crystal	space group	measured	theory	volume [Å³/atom]
CeRu2Si2	I4/mmm	volume 17.15 Å³/atom (diffraction)	BEEF-vdW	17.2